Simulation summary

LiInCl4 in R-3m, rhombohedral | PET-OMAD-S (machine-learned potential) (remark: without LO-TO splitting) | maximum zone-center phonon frequency (no LO-TO splitting): 336 cm^-1
NaVO2S in P4/mmm, tetragonal | PET-OMat-S (machine-learned potential) (remark: without LO-TO splitting) | maximum zone-center phonon frequency (no LO-TO splitting): 445 cm^-1
wurtzite zinc monoxide in P63mc, hexagonal, ε = +1.5% along [11-20], all other strain components zero | PBEsol (remark: without LO-TO splitting) | maximum zone-center phonon frequency (no LO-TO splitting): 519 cm^-1 [measured: ZnO (P63mc): highest zone-centre phonon 552 cm⁻¹ (the silent B1 mode, at 10 K, by inelastic neutron scattering, on a single crystal)]
γ-TiAl in P4/mmm | PBE+rVV10L (remark: without LO-TO splitting) | maximum zone-center phonon frequency (no LO-TO splitting): 307 cm^-1